First-principles data

HSE06 predicts that GaAl<sub>3</sub>P<sub>2</sub>Sb<sub>2</sub> (Amm2, orthorhombic) has a theoretical lowest direct bandgap of 1.129 eV and a hole conductivity effective mass (directional harmonic mean) of 0.220 mₑ. HSE06 gives α-silver aluminate (-0.8% axial strain in the [1-100] direction) a theoretical lowest direct bandgap of 4.180 eV, an E<sub>strained</sub> − E<sub>unstrained</sub> of 0.650 meV/atom and a σ (uniaxial, tension positive) of -2.275 GPa. HSE06 predicts that PbSnTe<sub>2</sub> (Amm2, orthorhombic) has a theoretical lowest direct bandgap of 1.083 eV. HSE06 predicts that Rb<sub>2</sub>CdTiO<sub>4</sub> (I-4, tetragonal) has a theoretical lowest direct bandgap of 4.732 eV, a Hill shear modulus of 14.75 GPa, a polycrystalline Young's modulus (Hill) of 39.96 GPa, a second-order elastic constant C<sub>11</sub> of 95.47 GPa, a second-order elastic constant C<sub>12</sub> of 29.56 GPa and a second-order elastic constant C<sub>13</sub> of 43.43 GPa. GLLB-SC gives CS2 (P42/mnm) a theoretical lowest direct bandgap of 4.802 eV. HSE06 predicts that Zn<sub>6</sub>S<sub>3</sub>Se<sub>2</sub>Te (R3m, rhombohedral) has a theoretical lowest direct bandgap of 1.256 eV. HSE06+D3 predicts that mercurous azide (HgN<sub>3</sub>) (P2<sub>1</sub>/c, monoclinic) has a theoretical lowest direct bandgap of 3.624 eV. LDA gives rubidium lead trichloride (RbPbCl<sub>3</sub>) (R-3c, rhombohedral) a theoretical lowest direct bandgap of 2.303 eV. r2SCANh gives LaInS<sub>2</sub> (R-3m, rhombohedral) (under an applied pressure of 1 GPa) a theoretical lowest direct bandgap of 2.726 eV. r²SCAN gives fluorine (F) (Cmce, orthorhombic) (under an applied pressure of 2 GPa) a theoretical lowest direct bandgap of 3.712 eV. DSH predicts that Sc2Si4O11 (P-1) (-0.8% uniaxial strain along [100]) has a theoretical lowest direct bandgap of 8.410 eV. evGW0@r2SCAN gives K<sub>2</sub>SnCl<sub>4</sub>I<sub>2</sub> (I4/mmm, tetragonal) (using the Rb<sub>2</sub>SnCl<sub>4</sub>I<sub>2</sub> cell parameters) a theoretical lowest direct bandgap of 4.014 eV and a median energy of optical transitions of 10.65 eV. B3LYP gives Mg2SnCdS4 (C2/m) (on the lattice of Mg2SnCdSe4) a theoretical lowest direct bandgap of 2.820 eV. LDA predicts that C8H18N2Te4 (C2/m) (+1.5% biaxial strain in the (100) plane, other dimensions held) has a theoretical lowest direct bandgap of 1.130 eV. HSE06 predicts that Ga<sub>4</sub>Al<sub>3</sub>As<sub>7</sub> (R3, rhombohedral) has a theoretical lowest direct bandgap of 1.980 eV and a hole conductivity effective mass (directional harmonic mean) of 0.190 mₑ. HSE06 gives Cu<sub>4</sub>Hf<sub>2</sub>Te<sub>5</sub>S (Cm, monoclinic) a theoretical lowest direct bandgap of 0.985 eV. rSCAN gives Rb<sub>2</sub>Al<sub>2</sub>Se<sub>3</sub>S (P1, triclinic) a theoretical lowest direct bandgap of 3.285 eV. optB86b-vdW predicts that ordered RbI<sub>1.5</sub>Br<sub>0.5</sub> (C2/m, monoclinic) (using the K<sub>2</sub>I<sub>3</sub>Br cell parameters) has a theoretical lowest direct bandgap of 2.023 eV. HSE06 predicts that LiLuRhSb (F-43m, cubic) (using the LiScRhSb cell parameters) has a theoretical lowest direct bandgap of 1.493 eV and a hole conductivity effective mass (directional harmonic mean) of 0.242 mₑ. HSE06+D3(BJ) gives BiAs<sub>7</sub>Te<sub>12</sub> (Pm, monoclinic) (remark: doubtful) a theoretical lowest direct bandgap of 0.744 eV. HSE06 gives K<sub>3</sub>Mg<sub>2</sub>F<sub>7</sub> (I4/mmm, tetragonal) (-2% (001) biaxial strain) a theoretical lowest direct bandgap of 9.414 eV. r²SCAN gives LaFCl2 (R3m) (at 4 GPa) a theoretical lowest direct bandgap of 4.880 eV. PBEsol predicts that LiBaBi (P6<sub>3</sub>/mmc, hexagonal) has a theoretical lowest direct bandgap of 0.584 eV. TPSSh gives La<sub>2</sub>S<sub>2</sub>Te (Immm, orthorhombic) a theoretical lowest direct bandgap of 2.959 eV. HSE06 gives Hg<sub>6</sub>ZnCd<sub>5</sub>Se<sub>4</sub>Te<sub>8</sub> (Fmm2, orthorhombic) a theoretical lowest direct bandgap of 0.503 eV. LDA predicts that Y<sub>2</sub>ZnSnN<sub>4</sub> (Pm, monoclinic) (remark: doubtful: the gap is so narrow that the bands may be crossed or inverted) has a theoretical lowest direct bandgap of 0.147 eV. r2SCAN0 gives InGaAl₆P₈ (Cm) a theoretical lowest direct bandgap of 3.311 eV. rev-vdW-DF2 predicts that Ba<sub>3</sub>SrGe<sub>2</sub>O<sub>6</sub> (P-3m1, trigonal) (-2% (10-10) biaxial strain) has a theoretical lowest direct bandgap of 2.383 eV. GW (G0W0@r2SCAN) gives C<sub>6</sub>Cl<sub>4</sub>S<sub>4</sub> (P2<sub>1</sub>/c, monoclinic) a theoretical lowest direct bandgap of 3.122 eV. HSE06+D3(BJ) predicts that lutetium oxybromide (LuOBr) (Pmmn, orthorhombic) has a theoretical lowest direct bandgap of 5.807 eV and a hole conductivity effective mass (directional harmonic mean) of 1.608 mₑ. HSE06+D3(BJ) predicts that C<sub>5</sub>H<sub>16</sub>N<sub>2</sub>O<sub>10</sub>P<sub>2</sub> (P-1, triclinic) (under an applied pressure of 0.5 GPa) has a theoretical lowest direct bandgap of 5.745 eV. HSE06@PBE gives chalcopyrite lithium gallium telluride (I-42d, tetragonal) a theoretical lowest direct bandgap of 2.528 eV. In experiments on it, the band gap is 2.41 eV.